DFT results

L12 LaPd3 [Pm-3m] was studied in DFT (r2SCAN), where its modulus of rigidity (G) equals 47.1 GPa and its Young's modulus of elasticity equals 125 GPa.

AlB2-type manganese diboride was studied in r2SCAN+DMFT at 600 K with a fixed double counting, where its magnetic-ion contribution to the states at the poorer edge of the DMFT gap (0 if there is no gap or a wide band sets it) equals 0.00 %.

Rb2SiAs2 [No. 72] was studied in r2SCAN+rVV10, where its modulus of rigidity (G) equals 9 GPa and its Young's modulus of elasticity equals 25 GPa.

chalcopyrite BeSnAs2 was studied in DD-RSH-CAM with spin-orbit coupling, where its calculated E_gap equals 1.22 eV.

Within DFT (r2SCAN), tribarium silicate [No. 140] is found to have a calculated density of 5.75 g/cm^3, an E_compound − E_competing phases of -5 meV atom⁻¹ and a cohesion energy of 5.93 eV per atom.

Within r2SCAN+U, Cu2ZnO4 [I41/amd] is found to have a cell volume per atom of 10.9 Å^3/atom.

GeSi7 [P-43m] was studied in r2SCAN+rVV10, where its magnetic moment equals 0.00 μB/atom.

Within hybrid DFT (HSE06), Cs4AsH [C2/c] is found to have a heat of formation of -0.22 eV per atom.

CuBe2GaTe4 [I-4] was studied in HSE06+D3, where its calculated minimum direct energy gap equals 1.90 eV, its calculated E_gap with SO coupling equals 1.31 eV, its calculated density equals 5.83 g/cm^3 and its E_compound − E_competing phases equals 11 meV atom⁻¹.

the (101) lithium magnesium nitride surface [No. 62] was studied in DFT (r2SCAN), where its specific surface energy equals 1.12 J m-2.

Within DFT (r2SCAN), the (110) Pd7Zn surface [No. 225] is found to have a WF of 4.76 eV.

When UMoO5 (Pcca) is measured, the volume is 13.80 Å³/atom (293 K, diffraction). Within r2SCAN+U, UMoO5 [No. 54] is found to have a cell volume per atom of 14.0 Å^3/atom.

Within AFQMC on cohesion (with the RPA's size correction), AgBiBr4 [No. 10] is found to have an AFQMC cohesive energy of 2.55 eV per atom and a correlation fraction of the cohesive energy (E_coh^corr/E_coh) of 54 %.

Within derived from r2SCAN and from the RPA on the volume (on r2SCAN's orbitals), Ag2PbGeS4 [Ama2] is found to have a decrease in size with the random phase approximation of 2.9 %.

Within hybrid DFT (HSE06), ullmannite-type IrSbSe [P213] (carriers: electrons) is found to have a smallest HSE06 direct gap between the first and second conduction bands near the band edge (up to 5 eV) of 0.00 eV.

La2NiGa [Amm2] was studied in DFT (r2SCAN), where its K0 equals 40 GPa.

Y2IrGe2 [No. 12] was studied in the RPA on a reaction (on r2SCAN's orbitals), where its energy cost of releasing solid yttrium in the random phase approximation equals 1.65 eV per Y atom.

Hg2PI [No. 62] was studied in G0W0 with spin-orbit coupling, where its calculated E_gap equals 2.33 eV.

Within BEEF-vdW, Ba2SrTeO6 [R-3] (compare: elements) is found to have an E_f (BEEF-vdW) of -2.379 eV per atom and a standard deviation σ_BEEF of the formation energy E_f of 0.244 eV per atom.

Within r2SCAN+rVV10, SiTe [R3m] is found to have a modulus of rigidity (G) of 39 GPa and a Young's modulus of elasticity of 89 GPa.

alpha-Sr2VO4 was studied in r2SCAN+DMFT at 600 K, where its magnetic-ion contribution to the states at the poorer edge of the DMFT gap (0 if there is no gap or a wide band sets it) equals 0.00 %.

Li8Sb2Te [No. 71] was studied in DFT (r2SCAN), where its modulus of rigidity (G) equals 25 GPa and its Young's modulus of elasticity equals 58 GPa.

Within MS2, YMgCu4 [No. 216] is found to have a calculated E_gap of 0.00 eV.

P4O6S4 [No. 120] was studied in DFT (r2SCAN), where its ε_elec from r2SCAN equals 2.92.